First-principles data

Within DFT (PBEsol), CeB₆ (cerium hexaboride) [Pm3̄m] is found to have a net magnetic moment μ of 0.08 μB/atom.

Within DFT-LDA, a sheet of Y2C2IBr [Cm] (2 layers) (remark: doubtful) is found to have a WF of 4.83 eV.

Within DFT (PBE), the (111) vacancy-ordered double perovskite cesium hexachlorostannate surface (6.2 Å thin film) is found to have a calculated band gap E_g of 2.81 eV. In experiments on bulk Cs2SnCl6 (vacancy-ordered double perovskite, Fm-3m), the band gap is 3.9 eV.

the (001) Mg₂ZnO₃ surface [Immm] (13.6 Å thin film) was studied in HSE06 hybrid DFT, where its calculated minimum direct band gap equals 2.872 eV.

FeB [Cmcm] was studied in DFT (PBEsol), where its average volume per atom equals 7.7 Å³ per atom. When FeB (Pnma) is measured, the volume is 8.23 Å³/atom (300 K, diffraction).

Within r2SCAN meta-GGA, PtCuAl₂ [P4mm] is found to have a density of states within about 0.4 eV of the Fermi energy of 0.295 states/eV per atom.

the (010) alpha-gallium surface (3.8 Å thin film) was studied in PET-OMat-S (machine-learned potential), where its surface energy σ equals 0.55 J m⁻². As measured, Ga (Cmce) has a mean surface energy of 0.77 J/m² (293 K).

Pb substituting for Sn in Th₂Sn₃Bi₃ [R3̄m] (1/12 substitution) was studied in PET-MAD-S 1.6 (machine-learned potential), where its ΔE_sub equals -0.01 eV.